Simulation summary

At the DFT-PBE level, a (010)-oriented surface of Al3Ni3Zr2Hf [Amm2] (5.9 Å slab) shows a vacuum work function of 3.61 eV.

Measurements on LuS (Fm-3m) find a formation enthalpy of -416.6 kJ/mol (powder, 298 K, Knudsen effusion mass spectrometry with Gibbs-Duhem integration). At the DFT-PBEsol level, LuS [P63/mmc] shows a formation energy per atom of -1.87 eV/atom.

According to DFT (LDA), CoCuAl2 [P4/mmm] (remark: doubtful: it includes the strain energy of another functional's geometry) has a formation energy per atom of -0.44 eV/atom.

Measurements on HgMg2 (Pnma) find a volume of 21.05 Å³/atom (diffraction). According to DFT (LDA), HgMg2 [Pnma] has a mean atomic volume of 19.4 Å^3/atom.